Calculated properties

alpha-Sn (Fd-3m), at 1.5 GPa | PBE | mean atomic volume: 35.4 Å^3/atom [lab value: Sn (Fd-3m) at ambient pressure: volume 34.19 Å³/atom (diffraction)]
nickeline (NiAs) (P63/mmc), at 15 gigapascals | PET-MAD-S 1.6 (machine-learned potential) | lowest zone-centre optic mode frequency (negative when imaginary): 153.4 cm-1
ordered ZnTe0.75Se0.25 (P-43m) | PBEsol | hole effective mass (harmonic mean over directions): 0.182 m_0 | Hill shear modulus: 24.63 GPa | isotropic Young's modulus in the Voigt–Reuss–Hill (VRH) scheme: 64.00 GPa | maximum phonon frequency at Γ (simulation cell): 190.3 cm-1 | mixing energy relative to ZnSe and ZnTe in the F-43m structure: 16.27 meV atom⁻¹ | Poisson's ratio from the Hill-averaged bulk and shear moduli: 0.299
infinite-layer CuCaO2 | PBEsol | density of states within about 0.2 eV of the Fermi energy: 0.174 states/eV per atom | ⟨vF⟩: 6.744 10⁵ m/s | intraband plasma frequency ωp (isotropic average): 4.354 eV | free-carrier plasma energy in the ab plane: 5.315 eV | ħω_p,c: 0.613 eV | (ρλ)_avg over directions: 18.27 10⁻¹⁶ Ω m²
Be (P63/mmc), at 10 gigapascals | r²SCAN | c-axis resistivity scaling figure of merit (ρ0λ): 25.04 10⁻¹⁶ Ω m²
Cd5Mg (P-62m) | LAK | density of states within about 0.4 eV of the Fermi energy: 0.234 states/eV per atom
zinc-blende InP | HSE06@PBE | calculated electronic band gap: 1.32 eV [lab value: band gap 1.42 eV (zincblende, direct)]
half-Heusler NiTiSi | PBEsol | mean atomic volume: 14.0 Å^3/atom [lab value: NiTiSi (Pnma): volume 13.19 Å³/atom (diffraction)]